Simulation summary

| Compound | Symmetry | System | expt. | Theory | Remark | Result |
|---|---|---|---|---|---|---|
| MoAu2 | P6/mmm | - | - | r²SCAN+SOC | - | electronic DOS in a window of about ±0.2 eV centered on the Fermi energy 0.810 states/eV per atom; largest atomic spin magnetic moment 0.797 Bohr magnetons; largest magnitude of the atomic orbital moment μ_L 0.030 Bohr magnetons |
| AgSn | P6/mmm | - | - | vdW-DF-cx | doubtful | electronic DOS in a window of about ±0.2 eV centered on the Fermi energy 0.426 states/eV per atom |
| Sc4AgHg2In | R-3m | - | - | SOGGA | - | electronic DOS in a window of about ±0.2 eV centered on the Fermi energy 1.081 states/eV per atom |
| Sc2ZrIn | P4/mmm | - | - | DFT (LDA) | - | electronic DOS in a window of about ±0.2 eV centered on the Fermi energy 0.961 states/eV per atom; average Fermi velocity 2.835 10⁵ m/s |
| Fe3Pt | P2/m | - | Fe3Pt (Pm-3m): ordered moment 2.7 μB (for Fe) | DFT (r2SCAN) | - | electronic DOS in a window of about ±0.2 eV centered on the Fermi energy 0.583 states/eV per atom; average Fermi velocity 4.477 10⁵ m/s; spin polarization near the Fermi level -54.87 %; largest atomic spin magnetic moment 2.978 Bohr magnetons |
| PbZn4S3Te2 | I4/mmm | in the PbCd4S3Te2 lattice | - | DFT (r2SCAN) | - | electronic DOS in a window of about ±0.2 eV centered on the Fermi energy 0.171 states/eV per atom |
| Cu4Zn3 | Immm | P = 5 GPa | - | DFT (PBEsol) | - | electronic DOS in a window of about ±0.2 eV centered on the Fermi energy 0.262 states/eV per atom |
| RhNiCu3Al5 | P4mm | -1% biaxial strain parallel to (100) | - | WC | - | electronic DOS in a window of about ±0.2 eV centered on the Fermi energy 0.300 states/eV per atom |
| PdNiSn4 | P4/mmm | - | - | BLYP | - | electronic DOS in a window of about ±0.2 eV centered on the Fermi energy 0.499 states/eV per atom |
| TlGeTe3 | P21/m | P = 2 GPa | - | DFT (LDA) | doubtful: the cells may differ in a second way, such as a distortion that only some of them made, so their differences needn't come from the stated change | electronic DOS in a window of about ±0.2 eV centered on the Fermi energy 0.413 states/eV per atom |
| SrNiGe3 | I4mm | - | - | WC | - | electronic DOS in a window of about ±0.2 eV centered on the Fermi energy 0.356 states/eV per atom |
| rock-salt niobium carbide | Fm-3m | - | - | DFT (PBEsol) | - | electronic DOS in a window of about ±0.2 eV centered on the Fermi energy 0.359 states/eV per atom; average Fermi velocity 8.202 10⁵ m/s |
| Cu2Al3 | P-3m1 | +1.6% biaxial strain in the (10-10) plane, other dimensions held | - | hybrid DFT (HSE06) | - | electronic DOS in a window of about ±0.2 eV centered on the Fermi energy 0.203 states/eV per atom |
| Ba2DyBiO6 | Fm-3m | - | - | DFT (PBEsol) | doubtful: the average over energy may be far from the value at the Fermi level itself, and can even change the other way | electronic DOS in a window of about ±0.2 eV centered on the Fermi energy 0.338 states/eV per atom |
| BaPtIrSi2 | I-4m2 | on the lattice of BaPtIrGe2 | - | DFT (PBEsol) | - | electronic DOS in a window of about ±0.2 eV centered on the Fermi energy 0.476 states/eV per atom |
| TaPd3Rh5 | Imm2 | - | - | DFT (PBEsol) | - | electronic DOS in a window of about ±0.2 eV centered on the Fermi energy 1.058 states/eV per atom |